formula & symmetry & theory & volume per atom [Å3/atom] & lab value \\
\hline
ordered CdSnAs$_{0.5}$P$_{1.5}$ & C2 & DFT-LDA & 25.4 & - \\
Ti$_{2}$GeO$_{6}$ & C222 & rigid-ion Morse (force field) & 18.5 & - \\
BiGaO$_{3}$ & R32 & DFT (PBEsol) & 12.9 & - \\
ScInO3 & R3c & DFT (PBE) & 12.6 & - \\
Ta3Mo2C5 & Immm & revPBE & 11.0 & - \\
delta-TiH$_{2}$ & - & SevenNet-l3i5 (machine-learned potential) & 7.2 & volume 7.25 Å³/atom (diffraction) \\
ordered Ta$_{0.25}$Nb$_{0.75}$N & P$\bar{6}$m2 & DFT (PBEsol) & 10.4 & - \\
Pb₃ZrHfSnO₉ & Cm & MACE-MPA-0 (machine-learned potential) & 14.8 & - \\
pyrite-type PtP$_{2}$ & Pa$\bar{3}$ & DFT (PBEsol) & 15.4 & volume 15.40 Å³/atom (diffraction) \\
MnCoIn$_{2}$ & P4/mmm & PET-OMat-S (machine-learned potential) & 15.6 & - \\
ordered Sr$_{1.5}$Ca$_{0.5}$PbTiO$_{6}$ & P$\bar{4}$ & MACE-MPA-0 (machine-learned potential) & 13.5 & - \\
Ga$_{3}$Se$_{2}$S & Cm & PBE+D3(BJ) & 23.7 & - \\
ordered AlSb$_{0.2}$P$_{0.2}$As$_{0.6}$ & Cm & DFT (PBEsol) & 23.5 & - \\
cubic BaSnO$_{3}$ & - & rigid-ion Morse (force field) & 14.0 & volume 13.87 Å³/atom (diffraction) \\
ScSbSeTe$_{2}$ & Cm & PET-OMat-S+D3(BJ) (machine-learned potential) & 26.6 & - \\
Pd$_{2}$Ni$_{3}$ & C2/m & PET-OMat-S (machine-learned potential) & 12.7 & - \\
Mg$_{2}$YLu$_{3}$ & C2 & PET-MAD-S 1.6 (machine-learned potential) & 27.4 & - \\
ordered Zr$_{0.5}$Ti$_{0.5}$N & P4/mmm & PET-OMat-S (machine-learned potential) & 11.0 & - \\
Ti$_{2}$NCl & P$\bar{6}$m2 & DFT (PBE) & 12.5 & - \\
NaTaO$_{3}$ & R3c & DFT-LDA & 11.6 & NaTaO3 (Pnma): volume 11.74 Å³/atom (diffraction) \\
Mn$_{2}$NiO$_{3}$ & P$\bar{3}$m1 & DFT (PBEsol) & 9.8 & - \\
Sr$_{2}$ZrSnO$_{6}$ & P4/m & DFT (PBE) & 14.2 & - \\
PbSnSeTe & R3m & DFT (PBEsol) & 29.7 & - \\
SiS$_{2}$ & P2$_{1}$/c & PBE+D3(BJ) & 22.4 & SiS2 (I-42d): volume 21.34 Å³/atom (diffraction) \\